Computed values

compound; symmetry; theory; result; observed
Ca5Ta4O15; P-3m1; HSE06 hybrid DFT; "computed E_g^dir 4.59 eV; bandgap calculated with spin–orbit coupling (SOC) 4.43 eV; computed smallest direct gap including spin–orbit coupling (SOC) 4.48 eV"; -
zincblende Ge0.5Si0.5; -; r2SCAN meta-GGA; computed E_g^dir 2.15 eV; -
thorium(IV) phosphide; I-43d; HSE06 hybrid DFT; "computed E_g^dir 0.79 eV; bandgap calculated with spin–orbit coupling (SOC) 0.55 eV; computed smallest direct gap including spin–orbit coupling (SOC) 0.72 eV"; band gap = 0.44 eV (experimental value quoted from Schoenes et al.)
PbSe2; C2/m; HSE06 hybrid DFT; "computed E_g^dir 1.12 eV; bandgap calculated with spin–orbit coupling (SOC) 0.88 eV; computed smallest direct gap including spin–orbit coupling (SOC) 0.91 eV"; -